At the MS-PBEl level, CdHg<sub>3</sub>Te<sub>4</sub> (cadmium mercury telluride) in I-42m (on the lattice of MgHg3Te4) shows a computed VBM–CBM gap of 0.00 eV.
According to PET-OMAD-S+D3(BJ) (machine-learned potential), GaAl4Sb5 in I-4m2 has a C<sub>44</sub> of 38.92 GPa, a ν<sub>H</sub> of 0.276, a theoretical Vickers hardness (H<sub>v</sub>, empirical model) of 4.430 GPa, a polycrystalline P-wave velocity of 4.517 km s⁻¹, a speed of sound (shear waves, polycrystal) of 2.511 km s⁻¹ and a θ<sub>D</sub>^el of 274.0 K.
At the EAM (force field) level, the Ta-W-Mo compound Ta<sub>2</sub>W<sub>3</sub>Mo in Amm2 shows a speed of sound (shear waves, polycrystal) of 2.610 km s⁻¹ and a θ<sub>D</sub>^el of 341.3 K.
At the PBEsol level, smithsonite (ZnCO<sub>3</sub>) (at 1.5 GPa) shows a lowest zone-center optical phonon frequency (negative if imaginary) of 146.9 cm⁻¹, a mean κ<sub>lat</sub> (T = 300 K) of 5.675 W/m·K, a κ<sub>L</sub> perpendicular to c at 300 K of 5.550 W/m·K, a κ<sub>ph</sub> ∥ c at 300 K of 5.925 W/m·K and an average κ<sub>L</sub> at 300 K (isotopically pure) of 5.766 W/m·K. In experiments on ZnCO3 (R-3c), the thermal conductivity is 3.47 W/(m K) (polycrystal, 308 K, Birch-type apparatus on machined disks). In experiments on ZnCO3 (R-3c) at ambient pressure, the thermal conductivity is 3.43 W/(m K) (polycrystal, 97% dense, 308 K, steady state).
At the LDA (VWN) level, Ag5Al3 in Cmmm shows a density of states N(E) averaged over approximately E<sub>F</sub> ± 0.2 eV of 0.224 states/eV per atom.
According to PBEsol, Cd<sub>2</sub>Mg<sub>2</sub>Te<sub>3</sub>S in Cm has a polycrystalline P-wave velocity of 3.610 km s⁻¹, a speed of sound (shear waves, polycrystal) of 1.728 km s⁻¹ and a θ<sub>D</sub>^el of 184.6 K.
According to CHGNet 0.3.0+D3(BJ) (machine-learned potential), AlSiCN in P3m1 (+1.2% biaxial strain in the (0001) plane) has an E(ε) − E(0) of 3.414 meV atom⁻¹ and an average in-plane stress (σ<sub>xx</sub> + σ<sub>yy</sub>)/2 (tensile > 0) of 4.341 GPa.
According to HSE06, the Ta-Co-Ir compound Ta<sub>10</sub>CoIr in C2/m has a net magnetic moment μ of 0.05 Bohr magnetons per atom.
According to PET-OMat-S (machine-learned potential), the Au-In-Pd compound AuInPd<sub>2</sub> in P4/mmm has a lowest zone-center optical phonon frequency (negative if imaginary) of 98.19 cm⁻¹.
At the PET-MAD-S 1.6 (machine-learned potential) level, MoPt2-type Pt<sub>2</sub>V in Immm (+2% biaxial strain in the (001) plane, other dimensions held) shows an E(ε) − E(0) of 17.70 meV atom⁻¹ and an average in-plane stress (σ<sub>xx</sub> + σ<sub>yy</sub>)/2 (tensile > 0) of 9.388 GPa.
According to vdW-DF2, Zr3AuZn2 in P4mm has a density of states N(E) averaged over approximately E<sub>F</sub> ± 0.2 eV of 0.568 states/eV per atom.
At the PBEsol level, AuNiTe<sub>2</sub> (gold nickel telluride) in R-3m (remark: without LO-TO splitting) shows a highest phonon wavenumber at q = 0 (without LO–TO splitting) of 193 cm⁻¹.
According to r2SCAN+D3(BJ), VHfSe<sub>2</sub>Te<sub>2</sub> in P2/m has a ΔH<sub>f</sub> of -0.93 eV per atom.
According to DD-r2SCANH, TiRhAs (titanium rhodium arsenide) in F-43m has a computed VBM–CBM gap of 1.38 eV.
According to PBEsol, VRu<sub>3</sub>O<sub>8</sub> (vanadium ruthenium oxide) in Immm has a computed VBM–CBM gap of 0.00 eV.
At the MACE-MPA-0 (machine-learned potential) level, Sr2Hf3O8 in C2/m shows a bulk modulus B of 106 GPa.
According to SCAN, SnPbSSe in R3m (remark: doubtful: it includes the strain energy of another functional's geometry) has a ΔH<sub>f</sub> of -0.47 eV per atom.
At the HSE06 level, GaAl<sub>2</sub>As<sub>3</sub> (gallium aluminum arsenide) in P3m1 (on the lattice of InAl2As3) shows a computed VBM–CBM gap of 1.50 eV.
According to r2SCAN+D4, In<sub>6</sub>NP<sub>4</sub>As in P3m1 (at 0.5 GPa) has a volume of 24.0 Å³/atom.
According to HSE06, 4H-ZnS in P63mc (at 5 GPa) (remark: doubtful: the cell may not be fully relaxed) has a volume of 18.8 Å³/atom. As measured, ZnS (4-layer polytype, P63mc) at ambient pressure has a volume of 19.81 Å³/atom (diffraction).
At the LDA level, Nb<sub>4</sub>N<sub>4</sub>SO<sub>3</sub> in P1 (remark: doubtful) shows an electron effective mass m* of 0.64 m_e.
At the r²SCAN level, the Ta-W-Ru compound TaW<sub>2</sub>Ru<sub>2</sub> in I4/mmm shows a theoretical density of 15.90 g/cm^3, a mean nearest-neighbor separation of 2.637 Å, a unit-cell edge length a of 3.121 Å, a lattice parameter c of 16.09 Å and an avg. NN distance at the Ru site (8 neighbors) of 2.758 Å.
At the r²SCAN level, the Pd-Co-Au compound Pd<sub>2</sub>CoAu in P4/mmm shows a density of states N(E) averaged over approximately E<sub>F</sub> ± 0.2 eV of 0.757 states/eV per atom, a Fermi-surface average of v<sub>F</sub> of 4.400 10⁵ m/s, a spin polarization near E<sub>F</sub> of -62.54 % and a largest single-site spin moment (m<sub>max</sub>) of 2.214 μB.
At the HSE06 level, Mg<sub>2</sub>GeO<sub>4</sub> in Cmc2<sub>1</sub> (at 5 GPa) shows a computed VBM–CBM gap of 5.62 eV. Experimentally, Mg2GeO4 (spinel, Fd-3m) has an optical gap of 5.1 eV (film, spectroscopic ellipsometry).